{"formula": "SnGaAgSc", "sg": "Pmmm, orthorhombic", "xc": "r2SCAN meta-GGA", "lattice constant a [Å]": 4.155, "lattice constant b [Å]": 4.316, "lattice constant c [Å]": 4.341, "density [g/cm³]": 7.281, "mean distance to the nearest neighbour [Å]": 2.995}
{"formula": "NbTe2", "sg": "R3m", "lab value": "NbTe2 (C2/m): volume 26.20 Å³/atom (diffraction)", "xc": "HSE06+D3(BJ)", "volume [Å³/atom]": 24.2}
{"formula": "MgCaBa", "sg": "I4mm, tetragonal", "case": "ε_biax = +1% in the (110) plane", "xc": "DFT (PBEsol)", "lowest optical phonon at the zone centre (negative if imaginary) [cm⁻¹]": 87.71}
{"formula": "CuGe2Sb3", "sg": "Imm2", "xc": "PET-MAD-S 1.6 (machine-learned potential)", "remark": "without LO-TO splitting", "top optical phonon [cm-1]": 218}
{"formula": "Se2I", "sg": "C2/m", "xc": "r²SCAN+D3(BJ)", "remark": "without LO-TO splitting", "top optical phonon [cm-1]": 246}
{"formula": "Ti3S2Se4", "sg": "P-3m1", "xc": "r²SCAN+rVV10", "remark": "without LO-TO splitting", "top optical phonon [cm-1]": 372}
{"formula": "BiZnNa", "sg": "P63mc, hexagonal", "xc": "DFT (PBEsol)", "energy of formation [eV/atom]": -0.19}
{"formula": "RbBr2", "sg": "C2/m, monoclinic", "xc": "HSE06 hybrid DFT", "highest zone-centre vibration of the computed cell [cm⁻¹]": 232.5}
{"formula": "β-TeO3", "case": "pressurized to 6 GPa", "lab value": "TeO3 (R-3c) at ambient pressure: a = 4.908, c = 13.061 Å (diffraction), density 5.07 g/cm³", "xc": "r2SCAN meta-GGA", "lattice constant a [Å]": 4.821, "lattice constant c [Å]": 13.02, "density [g/cm³]": 6.676, "mean distance to the nearest neighbour [Å]": 1.903, "shortest distance from O to its first shell of neighbours [Å]": 1.903, "longest distance from O to its first shell of neighbours [Å]": 1.903}
{"formula": "Li5Na3S4", "sg": "Pm, monoclinic", "xc": "MACE-MPA-0+D3(BJ) (machine-learned potential)", "volume [Å³/atom]": 16.9}
{"formula": "Mg2GeSi", "sg": "Amm2", "xc": "DFT (PBEsol)", "volume [Å³/atom]": 19.0}
{"formula": "TaRbF6", "sg": "Fm-3m, cubic", "case": "+2% uniaxial deformation along [001], cell otherwise fixed", "xc": "DFT (PBEsol)", "static permittivity": 3.8}